compound & symmetry & system & method & remark & result & lab value \\
\hline
ZnSiO$_3$ & R32, rhombohedral & under biaxial strain of -1% in the (0001) plane & DFT-PBEsol & - & volume 8.8 Å³ per atom & unstrained ZnSiO3 (C2/c): volume = 11.05 Å³/atom (diffraction) \\
Ir$_5$Ga$_3$ & Cmmm, orthorhombic & with the lattice vectors of Co$_5$Ga$_3$ & DFT-r2SCAN & - & density of states within about 0.2 eV of the Fermi level 0.483 states/eV per atom & - \\
Y$_3$GaO & Pm-3m, cubic & - & WC & - & computed band gap 0.00 eV & - \\
Si2C3 & C2/m & -1% uniaxial strain along [100] & GLLB-SC & - & computed band gap 1.59 eV & - \\
La3RhAl3Sn2 & P-62m & - & mBEEF & doubtful: it includes the strain energy of another functional's geometry & energy of formation -0.79 eV per atom & - \\
CH3Cl3Sn & Pnma & at 6 GPa & r2SCAN+D3(BJ) & - & mean electron mass 0.71 electron masses & - \\
LuFeNO & P4/mmm, tetragonal & ↑↑↓↓ spin order & AM05 & - & density of states within about 0.4 eV of the Fermi level 0.587 states/eV per atom; largest spin moment on one atom 3.325 μB; energy relative to the parallel start -22.48 meV per Fe atom & - \\
Heusler MnCo$_2$Sn & - & under biaxial strain of +1.5% in the (111) plane & PBEsol+SOC & - & net moment 1.26 μB per atom & unstrained MnCo2Sn (Fm-3m): saturation moment per atom = 1.27 μB \\
GdYP$_2$ & R-3m, rhombohedral & under biaxial strain of +1.2% in the (0001) plane & DFT-r2SCAN & - & net moment 1.75 μB per atom & - \\
BaTa$_4$O$_6$ & P4/mmm, tetragonal & - & vdW-DF3-opt2 & - & volume 13.0 Å³ per atom & - \\
MoCo$_3$Si$_5$ & P3m1, trigonal & - & mBEEF & - & energy of formation -0.33 eV per atom & - \\
SiGe$_3$N$_4$O$_2$ & P1, triclinic & under biaxial strain of +3% in the (001) plane & evGW@r2SCAN & - & computed band gap 5.78 eV & - \\
V$_2$O$_5$ & P-1, triclinic & - & HSE06+D3 & - & computed band gap 3.72 eV & V2O5 (layered bulk V2O5, Pmmn): optical gap = 2.35 eV (optical measurement from earlier literature) \\
NbV$_3$Ge$_8$ & Immm, orthorhombic & - & PET-OMat-S (machine-learned potential) & without LO-TO splitting & top optical phonon 254 cm⁻¹ & - \\
Sn$_4$SSe$_2$Te & P4/mmm, tetragonal & - & DFT (LDA) & - & volume 26.1 Å³ per atom & - \\
Ca$_2$HfNb$_3$Ir$_4$ & C222, orthorhombic & pressurized to 4 GPa & DFT-PBEsol & - & volume 20.0 Å³ per atom & - \\
Pb$_3$ZnS$_4$ & R-3m, rhombohedral & - & DFT-r2SCAN & - & hole mass (harmonic mean over directions) 0.206 m_e & - \\
Sn$_3$As$_2$Se$_6$ & P-31m, trigonal & - & SOGGA & doubtful: it includes the strain energy of another functional's geometry & energy of formation -0.21 eV per atom & - \\
LaMnAl$_6$ & P4/mmm, tetragonal & magnetic ordering: ferromagnetic & DFT-r2SCAN & - & volume 19.6 Å³ per atom & - \\
SmTi$_2$AlN & P4/mmm, tetragonal & pressurized to 3 GPa & DFT-PBEsol & - & lattice constant a 4.148 Å; lattice constant c 4.654 Å; density 5.954 g/cm³; mean distance to the nearest neighbour 2.296 Å & - \\
Zn$_2$CdTe$_3$ & Cmc2$_1$, orthorhombic & - & MACE-MPA-0+D3(BJ) (machine-learned potential) & - & volume 30.7 Å³ per atom & - \\
SnHfWS$_6$ & P3m1, trigonal & - & r2SCAN+rVV10 & - & density 5.906 g/cm³; mean distance to the nearest neighbour 2.505 Å; lattice constant a 3.520 Å; lattice constant c 17.65 Å; mean distance from the W site to its 6 nearest neighbours 2.467 Å & - \\
ZrTaNb & P3m1, trigonal & - & HSE12s & - & computed band gap 0.00 eV & - \\
Ag$_2$SiO$_3$ & P2$_1$2$_1$2$_1$, orthorhombic & biaxially strained by +1.5% in the (001) plane, cell otherwise fixed & DFT-HSE06 & - & computed band gap 2.06 eV & - \\